Hf4ZrN5 [R-3m], at 6 GPa by DFT-PBEsol -> mean atomic volume 11.2 Å³ per atom
SnCsI2Br [P4/mmm], (001)-plane biaxial strain: +2.4%, cell clamped out of plane by revPBE -> avg. in-plane stress (+ = tension) 0.810 GPa
HfTaCSi [R3m], on the lattice of HfMoCSi by DFT-PBE -> density of electronic states g(E) within roughly 0.2 eV on either side of the Fermi level 0.691 states/eV per atom, mean Fermi speed 3.601 10⁵ m/s
Al5CuNi2 [Pm] by DFT-PBE (remark: doubtful: it includes the strain energy of another functional's geometry) -> formation energy -0.30 eV per atom
CoRhRu2 [Pmm2], +1% biaxial strain parallel to (001) by DFT-PBEsol -> mean atomic volume 12.8 Å³ per atom
Sn2Ge2Se3Te [Pm] by TASK -> CBM effective mass 0.21 m_e
Al3BSb2As2 [Pmm2] by DFT-HSE06 -> calculated direct band gap 0.677 eV
Li3PS4 [I-42m], uniaxial [110] strain of +2% by optB88-vdW -> ΔE vs. the undeformed cell 0.687 meV per atom, σ (uniaxial, tension positive) 0.549 GPa
GaAu3 [Pm-3m] by DFT (LDA) -> frequency of the lowest Γ-point optical mode (negative values denote imaginary frequencies) 58.36 cm^-1
MoWO6 [Pmm2], -4.5% biaxial strain parallel to (001) by DFT-PBEsol (remark: doubtful) -> ΔE vs. the undeformed cell 72.40 meV per atom
Ga3In2N5 [C2] by PBE+D3 -> hole conductivity effective mass (directional harmonic mean) 0.188 m_e
Al4PAs3 [Pmm2], +2.25% biaxial strain parallel to (001) by DFT-PBE -> CBM effective mass 0.34 m_e
Mn2SSe [R-3m] by MACE-MPA-0 (machine-learned potential) (remark: not the ground state) -> mean atomic volume 18.5 Å³ per atom
MnP-type PtSi by DFT-PBE -> formation energy -0.67 eV per atom; vs experiment: formation enthalpy -120 kJ/mol (298.15 K)
Pb5C4Ge [P3m1] by PET-OMAD-S (machine-learned potential) -> formation energy 1.31 eV per atom
WVN2 [Pmm2], uniaxially strained by -2.4% along [001], zero transverse strain by DFT-r2SCAN -> density of electronic states g(E) within roughly 0.2 eV on either side of the Fermi level 0.450 states/eV per atom, mean Fermi speed 4.174 10⁵ m/s, ΔE vs. the undeformed cell 12.31 meV per atom, σ (uniaxial, tension positive) -17.52 GPa
GaAlCO [P63mc], on the lattice of InAlCO by DFT-PBEsol -> average nearest-neighbour interatomic distance 2.016 Å, mean Ga-site bond distance (CN = 6) 2.274 Å
PdPtFeMn [Pmmm] by DFT-PBE (remark: not the ground state) -> unit cell dimension a 3.662 Å, unit-cell parameter b 3.962 Å, unit-cell edge length c 3.987 Å, crystal density 11.83 g/cm^3, average nearest-neighbour interatomic distance 2.698 Å
PbZrO3 [P4mm] by HSE06@PBE -> calculated direct band gap 3.690 eV
NaSbTe2 [R-3m], uniaxial [0001] strain of +3.6% by DFT-PBEsol -> mean atomic volume 31.4 Å³ per atom
Au6Cs4S5 [P31m], at p = 0.5 GPa by DFT-PBEsol -> hole conductivity effective mass (directional harmonic mean) 2.503 m_e
CaSrAsI [Pmm2] by r²SCAN+D3(BJ)-ATM -> CBM effective mass 0.32 m_e
Pb4S3Se [Cmmm], +3% biaxial strain parallel to (001) by DFT-PBE (remark: without LO-TO splitting) -> maximum zone-center phonon frequency (no LO-TO splitting) 206 cm^-1
AuPdLa2Si4 [Amm2] by WC -> density of electronic states g(E) within roughly 0.2 eV on either side of the Fermi level 0.467 states/eV per atom